Calculated properties

SrSc₂ZrO₆ (P4/mmm) by GGA-PBEsol (remark: doubtful) → directional harmonic mean hole mass ⟨1/mh*⟩⁻¹ 0.912 mₑ
CaLaLi4Ge4 (C2/m) by GGA-PBE → density ρ 4.038 g/cm^3, mean distance to the closest neighbouring atom 2.689 Å, unit-cell parameter a 12.18 Å, unit cell dimension b 4.240 Å, c 8.436 Å, β angle of the conventional unit cell 110.2 °
VPtS₂Se₂ (C2/m), [001] axis strained uniaxially by +1% by PBE+D3(BJ) → density of states N(E) averaged over approximately EF ± 0.2 eV 0.384 states/eV per atom, spin polarization near the Fermi level 61.97 %, largest local magnetic moment (spin contribution) 1.112 μB, energy relative to the unstrained structure 0.579 meV/atom, uniaxial tensile stress (negative in compression) 0.950 GPa
KBe₂BO₃F₂ (R32), relaxed from the R32 structure by GGA-PBEsol → ΔHf -2.89 eV/atom
Ga₅SbAs₆ (P3m1) by GFN1-xTB (tight binding) → wavenumber of the lowest-lying optical phonon at the Brillouin zone centre (negative if imaginary) -28.73 1/cm
In₂NSb (P4̄m2) by GGA-PBE (remark: doubtful) → density of states N(E) averaged over approximately EF ± 0.2 eV 0.396 states/eV per atom, Fermi velocity averaged over the Fermi surface 5.438 10⁵ m/s
ordered CsAg₂Cl₂I₀.₅Br₀.₅ (Pm), [001] axis strained uniaxially by -0.8% by GGA-PBEsol → mean atomic volume 30.9 Å3/atom
Ga₂AlAs₃ (I4̄m2), [110] axis strained uniaxially by +2% by GGA-PBE → mean atomic volume 23.9 Å3/atom
zinc-blende mercury sulfide by TPSS → theoretical band gap 0.00 eV [experiment: HgS (F-43m): optical gap = 0.54 eV (film, absorption edge from transmission and reflection)]
FeCoPtNi (Pmmm), -1.2% equibiaxial strain in (010) by GGA-PBEsol → unit-cell parameter a 3.541 Å, unit cell dimension b 3.659 Å, c 3.641 Å, density ρ 12.98 g/cm^3, mean distance to the closest neighbouring atom 2.539 Å, minimum distance from Co to its nearest neighbors 2.539 Å
B2 AuZn (Pm3̄m), P = 12 GPa by r²SCAN → density of states N(E) averaged over approximately EF ± 0.2 eV 0.216 states/eV per atom, Fermi velocity averaged over the Fermi surface 15.54 10⁵ m/s
IrAl5Cu (P-6m2), +1.5% biaxial strain in the (0001) plane by GGA-PBE → unit-cell parameter a 2.921 Å, c 29.36 Å, density ρ 5.983 g/cm^3, mean distance to the closest neighbouring atom 2.640 Å, minimum distance from Al to its nearest neighbors 2.584 Å, longest Al–X distance (X = first-shell neighbor) 2.921 Å
tetragonal CuZr₂ by PET-OMat-S (machine-learned potential) → wavenumber of the lowest-lying optical phonon at the Brillouin zone centre (negative if imaginary) 126.2 1/cm
GeY2Te4 (I-4m2) by GGA-PBE → theoretical lowest direct bandgap 0.679 eV
Al2TaNbO8 (Cm), -4.5% uniaxial strain along [010] by GGA-PBEsol → mean atomic volume 11.6 Å3/atom
Ca₂SbH (P6̄m2), P = 6 GPa by GGA-PBEsol → conduction-band effective mass 1.12 mₑ